Simulation summary

Task: estimate the hybrid DFT (HSE06) result for RuNi₂Si₄ [R3̄m].
Answer: formation energy per atom -0.38 eV atom⁻¹

Task: estimate the DFT-PBEsol result for InF₃ [R3̄c] (-1% equibiaxial strain in (0001)).
Answer: CBM effective mass 0.49 mₑ

Q: What does rev-vdW-DF2 give for Se2S [P1] (-3.6% biaxial strain in the (001) plane, other dimensions held)?
A: The CBM effective mass is 0.25 mₑ.

Q: What does hybrid DFT (HSE06) give for Pb6SSe4Te [P3m1] (-2.4% biaxial strain in the (0001) plane)?
A: The calculated lowest direct band-gap energy E_dir is 0.755 eV, the strain-induced change in total energy is 7.960 meV/atom and the mean in-plane stress σ_∥ (positive = tensile) is -1.924 GPa.

Q: What does mBJ give for SrBiO₃ [C2/m]?
A: The median optical transition energy E_med is 4.060 eV.

Q: What does SevenNet-l3i5 (machine-learned potential) give for Sr₄HgPb₂ [R3̄m]?
A: The elastic modulus C44 is 10.55 GPa, the ν_H is 0.315, the longitudinal wave velocity of the polycrystalline aggregate is 2.618 km s⁻¹, the v_t (polycrystal) is 1.360 km s⁻¹ and the elastic-constant Debye temperature T_D is 133.9 K.

Task: estimate the DFT-PBEsol result for AgBiTe2 [I-42d] (remark: doubtful).
Answer: mean clamped-ion dielectric constant 14.60 and static refractive index n(0) averaged over directions 3.821

Task: estimate the DFT (LDA) result for Sb₄Te₂S [R3̄m].
Answer: Voigt–Reuss–Hill shear modulus 28.39 GPa, VRH Young's modulus 71.35 GPa, elastic modulus C11 98.06 GPa, elastic modulus C12 29.48 GPa, elastic modulus C13 35.50 GPa and elastic modulus C33 56.11 GPa

Task: estimate the hybrid DFT (HSE06) result for Sn2ZnO2Cl2 [C2/m].
Answer: calculated lowest direct band-gap energy E_dir 3.338 eV

Q: What does PET-OMat-S (machine-learned potential) give for AgNi3Sn3 [Cm]?
A: The formation energy per atom is -0.13 eV atom⁻¹.

Q: What does HSE06+D3 give for WSe2 [P-6m2] (at 2 GPa)?
A: The cell volume per atom is 21.0 Å3/atom.
Experimentally, WSe2 (P63/mmc) at ambient pressure has a volume of 20.26 Å³/atom (diffraction).

Task: estimate the DFT-PBEsol result for Ba₄TaNbO₉ [P3c1].
Answer: reciprocal of the direction-averaged inverse hole effective mass 2.892 mₑ